Calculated properties

Formula, Space group, System, experimental value, Theory, Remark, Result
Hg4CdMg2Te7, Cm, "arsenic incorporated on the tellurium sublattice (AsTe) (site 5 of 7), 1 in 21", -, HSE06, -, calculated largest energy gap near the Fermi level 0.552 eV; calculated energy gap between occupied and unoccupied states 0.000 eV
chalcopyrite silver indium ditelluride, -, "cobalt incorporated on the silver sublattice (CoAg), 1 in 8", -, r²SCAN, -, maximum atom-resolved spin moment 2.021 Bohr magnetons
Co8MoNbTa2, P3m1, "neutral cobalt-site vacancy (VCo) (site 3 of 4), 36-atom cell, from the pure elements", -, PBEsol, -, E_form 2.28 eV
Ru5Ni, R32, "Co substituting for Ni, 1 in 4", -, HSE06, -, ΔE_sub 0.65 eV
Pd5Ti3, P4/mmm, "cadmium incorporated on the titanium sublattice (CdTi) (next to 9 Pd and 5 Ti), 16.7% Cd", -, EV93, -, D(E) averaged from about 0.4 eV below to about 0.4 eV above EF 0.704 states/eV per atom
W3TaS2Se6, P-6m2, "arsenic incorporated on the selenium sublattice (AsSe) (site 1 of 3), 1 in 18", -, SCAN+rVV10, doubtful: it includes the strain energy of another functional's geometry, ΔE_sub 1.73 eV
CdHgS2, P3m1, "(11-20) surface, 8.3 Å film", -, PBEsol, -, E_surf 0.29 J m-2
Zn2CoLa6, P-62m, "gold incorporated on the zinc sublattice (AuZn), 1 in 6", -, r²SCAN, -, unit-cell edge length a 8.763 Å; cell length c 3.840 Å; mean distance between the dopant and its 11 nearest neighbours 3.435 Å; relative change in volume per atom 0.130 %
pyrite-type SiN2, -, -, a = 4.437 Å, PBEsol, -, unit-cell edge length a 4.441 Å
CuCo2Sc4, R-3m, "(0001)-oriented surface, 14.1 Å film", -, r²SCAN, -, D(E) averaged from about 0.2 eV below to about 0.2 eV above EF 0.740 states/eV per atom
Zn3Be5Na2P6, Cm, -, -, MACE-MPA-0 (machine-learned potential), -, "Voigt–Reuss–Hill shear modulus 26.74 GPa; E_VRH 70.13 GPa; highest Γ-point phonon frequency of the simulation cell 585.5 1/cm; energy of mixing ΔE_mix (reference states: NaBe4P3 and NaZn4P3, both in space group R-3m) 75.47 meV per atom; VRH Poisson's ratio 0.311; polycrystalline P-wave velocity 5.668 km/s"
LaRu4B4, P42/n, "Ca substituting for La, 1 in 4", -, r²SCAN, -, D(E) averaged from about 0.4 eV below to about 0.4 eV above EF 0.530 states/eV per atom